Calculated properties

formula, symmetry, system, method, remark, total (electronic + ionic) dielectric constant, observed
CdZnSc4O8, F-43m, on the lattice of CdZnIn4O8, DFT-PBEsol, -, 22.2, -
Mg3ZnO4, Pm-3m, at 10 GPa, DFT-PBEsol, -, 10.7, -
SrCdF4, #123, -, DFT-PBEsol, -, 8.5, -
ScInGaN3, #164, fixed ScInAlN3 cell, DFT-PBE, doubtful, 41.7, -
antifluorite lithium selenide, #225, -, DFT-PBEsol, -, 7.8, -
CdMgTe2, P3m1, -0.8% biaxial strain in the (0001) plane, DFT-PBEsol, -, 9.3, -
α-quartz silicon dioxide, #154, -, DFT-PBE, -, 4.6, "static permittivity = 4.5 (hexagonal, at 1 MHz)"
Al5InN6, P31m, -, DFT-r2SCAN, -, 8.9, -
ordered AlP0.8As0.2, #44, uniaxially strained by -3% along [100], DFT-PBEsol, doubtful, 10.7, -
calcium fluoride, #136, -, DFT-PBEsol, -, 6.7, "CaF2 (Fm-3m): static permittivity = 6.92 (single crystal, at about 100 Hz)"
ordered In0.5Al1.5O3, #146, ε_biax = -2% in the (0001) plane, DFT-PBEsol, -, 10.9, -
rock-salt magnesium telluride, -, -, DFT-PBE, -, 26.0, "MgTe (β, wurtzite, P63mc): static permittivity = 6.1"
potassium hydrogen fluoride, #140, ε_biax = +2.4% in the (110) plane, DFT (LDA), -, 5.5, -
rock-salt LiBr, Fm-3m, +1.8% shear strain between [001] and [110], DFT-PBEsol, -, 12.4, unstrained LiBr (Fm-3m): static permittivity = 13.33
w-boron nitride, -, uniaxially strained by +2% along [1-100], DFT (LDA), -, 6.7, "unstrained BN (phase not stated): static permittivity = 4.2 (ceramic, at 60 Hz)"
antifluorite Na2S, Fm-3m, -, DFT-PBE, -, 7.0, static permittivity = 5
SnWO5, #26, uniaxially strained by +1% along [001], DFT-r2SCAN, -, 8.0, -
wurtzite tin carbide, -, ε_biax = +1.5% in the (0001) plane, DFT-PBE, doubtful, 14.9, -
yttrium(III) oxide, #167, ε_biax = +0.75% in the (0001) plane, DFT-PBE, -, 17.4, unstrained Y2O3 (Ia-3): static permittivity = 15 (approximate value)
barium antimonate, #162, -, DFT-PBEsol, -, 10.0, -
InBN2, #156, external pressure of 4 GPa, DFT-PBEsol, doubtful, 20.6, -
lanthanum yttrium oxide, #156, uniaxially strained by +2.4% along [1-100], DFT-PBE, -, 24.3, "LaYO3 (Pnma): static permittivity = 29 (film, La2O3 and Y2O3 combined 1:1)"
2H-SnS2, P-3m1, +1% biaxial strain in the (0001) plane, PBE+D3(BJ), -, 15.9, unstrained SnS2 (P-3m1): static permittivity = 6.2 (along c)
LuGa2AlO6, #146, -, DFT-PBE, -, 15.6, -
CsCuO2, #63, ε_biax = +1.5% in the (001) plane, DFT-PBEsol, doubtful, 7.6, -
hexagonal lanthanum(III) oxide, #164, ε_biax = +3% in the (0001) plane, revPBE, -, 46.3, "unstrained La2O3 (hexagonal, P-3m1): static permittivity = 30"
aluminum antimonide, -, -, DFT-PBE, doubtful, 13.5, static permittivity = 11 (300 K)
cubic zirconium oxysulfide, -, -, DFT-PBEsol, -, 17.5, -
ordered AlP0.75As0.25, #121, ε_biax = +1% in the (001) plane, DFT-PBEsol, doubtful, 10.9, -
phenacite-type germanium(IV) nitride, -, -, DFT-r2SCAN, -, 9.3, Ge3N4 (amorphous): static permittivity = 8 (CVD film)
potassium hexafluoronickelate, #225, fixed Rb2NiF6 cell, DFT-PBE, -, 10.9, -
Ruddlesden-Popper Ba2PbO4, I4/mmm, -, DFT-PBEsol, -, 30.6, -